tetragonal Pt4AuCu(110) surface (P4/mmm, tetragonal) (thickness t = 5.9 Å) was studied in hybrid DFT (HSE06) (remark: doubtful: it includes the strain energy of another functional's geometry), where its surface energy σ equals 1.80 J m⁻².

tetragonal Na2PdH4(100) surface (I4/mmm, tetragonal) (thickness t = 13.1 Å) was studied in DFT (r2SCAN), where its surface energy σ equals 0.39 J m⁻².

Hf substituting for Ti in Ti2Pt3Ni3 (Pmmm) (1 in 8) was studied in hybrid DFT (HSE06), where its ΔE_sub equals -0.45 eV.

NaHgF3 (R3c) was studied in DFT (r2SCAN), where its atomic volume equals 14.7 Å³/atom.

A neutral Ni vacancy (next to 4 Fe, 4 Ni and 4 Pt) in Fe2Pt3Ni3 (I4122) (32-atom cell) was studied in HISS, where its density of states within about 0.4 eV of the Fermi energy equals 0.249 states/eV per atom, its spin polarization P close to the Fermi level equals -18.62 %, its net spin magnetisation per cell equals 41.1 μ_B and its maximum local spin moment equals 3.541 μ_B.

Within DFT (r2SCAN), monoclinic RbAgHgTe2(100) surface (C2/m, monoclinic) (thickness t = 6.9 Å) is found to have an average nearest-neighbor distance ⟨dNN⟩ of 2.962 angstrom, an extent of the slab's atomic coordinates along the surface normal of 4.109 angstrom and a shortest interatomic distance of 2.788 angstrom.

Within AM05, a (101)-cut slab of Zr2Ge (thickness ~10 Å, Fe replacing the outermost Ge atoms) is found to have a density of states within about 0.2 eV of the Fermi energy of 0.943 states/eV per atom.

Within hybrid DFT (HSE06), the (10-10) surface of Sc3Pt2Ga3 (P-62m) (18.3 Å film) is found to have a WF of 3.65 eV.

Neutral V_{Ga} (next to 2 Ga) in orthorhombic La3Ga3Ge (Imm2, orthorhombic) (35-atom host supercell, chemical potentials taken from the elemental phases) was studied in DFT (r2SCAN), where its formation energy equals 2.42 eV.

As measured, GeO2 (P42/mnm) has a volume of 9.26 Å³/atom (diffraction). monoclinic GeO2 (Cc, monoclinic) was studied in DFT (r2SCAN), where its atomic volume equals 16.2 Å³/atom.

Neutral V_{Mo} in cubic Nb3Mo (Fm-3m, cubic) (Mo-rich case, periodic cell with 32 atoms) was studied in MS-B86bl (remark: doubtful: it includes the strain energy of another functional's geometry), where its formation energy equals 3.55 eV.

Within PET-MAD-S 1.6 (machine-learned potential), tetragonal ZrTi2C3(110) surface (I4/mmm, tetragonal) (thickness t = 4.4 Å) is found to have a surface energy σ of 1.87 J m⁻².